First-principles data

monoclinic UTlK₂Br₆ (C2/m) was studied in r²SCAN+U, where its electron effective mass equals 1.40 m_e.
Within DFT-r2SCAN, monoclinic Pt₂CuAg₂O₆ (C2/m) is found to have an electron effective mass of 1.60 m_e.
Within r²SCAN+rVV10, monoclinic C₇HClKNO₄ (P2₁/c) is found to have an electron effective mass of 5.20 m_e.
monoclinic RuGdCa₂O₆ (Pc) was studied in DFT-r2SCAN, where its electron effective mass equals 2.50 m_e.
orthorhombic copper indium disulfide (Pna2₁) was studied in DFT-r2SCAN, where its electron effective mass equals 0.11 m_e. Measurements on CuInS2 (I-42d) find an electron mass of 0.16 m_e.
Within r²SCAN+rVV10, rhombohedral PuCe₃Cs₄Se₈ (R3̄m) is found to have an electron effective mass of 21.00 m_e.
orthorhombic AgRbCl₂ (Cmcm) was studied in r²SCAN+rVV10, where its electron effective mass equals 0.42 m_e.
orthorhombic OsSr₂KO₅ (Immm) was studied in DFT-r2SCAN, where its electron effective mass equals 1.90 m_e.
Within DFT-r2SCAN, rhombohedral Pd₃MgLi₂O₈ (R3̄m) is found to have an electron effective mass of 1.50 m_e.
Within r²SCAN+rVV10, monoclinic C₆H₄AgNO₂ (P2₁/c) is found to have an electron effective mass of 3.30 m_e.
triclinic RuPr₆Br₁₀ (P1̄) was studied in r²SCAN+rVV10, where its electron effective mass equals 8.60 m_e.
Within r²SCAN+rVV10, C5H8O4 (C2/c) is found to have an electron effective mass of 6.50 m_e.
Within r²SCAN+U+rVV10, LiFe2Cl6 (C2) is found to have an electron effective mass of 21.00 m_e.
Within DFT-r2SCAN, monoclinic CuTlPO₄ (C2/c) is found to have an electron effective mass of 11.00 m_e.
Within r²SCAN+rVV10, hexagonal GdCsS₂ (P6₃/mmc) is found to have an electron effective mass of 0.56 m_e.
monoclinic NbMnLaCaO₆ (Pc) was studied in r²SCAN+U, where its electron effective mass equals 4.60 m_e.
trigonal YbBPO₅ (P3₂21) was studied in DFT-r2SCAN, where its electron effective mass equals 0.48 m_e.
Within r²SCAN+U+rVV10, monoclinic MnCaNaCl₅ (C2/c) is found to have an electron effective mass of 1.10 m_e.
monoclinic Tc₂La₅O₁₂ (C2/m) was studied in DFT-r2SCAN, where its electron effective mass equals 15.00 m_e.
Within DFT-r2SCAN, tetragonal GaAgNaF₆ (P4₂nm) is found to have an electron effective mass of 18.00 m_e.
rhombohedral SnIn₂ZnO₆ (R3) was studied in DFT-r2SCAN, where its electron effective mass equals 0.21 m_e.
orthorhombic titanium(IV) oxide (Pbcn) was studied in DFT-r2SCAN, where its electron effective mass equals 1.90 m_e. As measured, TiO2 (anatase, I41/amd) has an electron mass of 1 m_e (smallest effective mass, slightly oxygen-deficient).
Within r²SCAN+rVV10, orthorhombic mercury dibromide (Cmc2₁) is found to have an electron effective mass of 0.39 m_e.
Within DFT-r2SCAN, rhombohedral SrCa₂P₂O₈ (R3̄m) is found to have an electron effective mass of 1.60 m_e.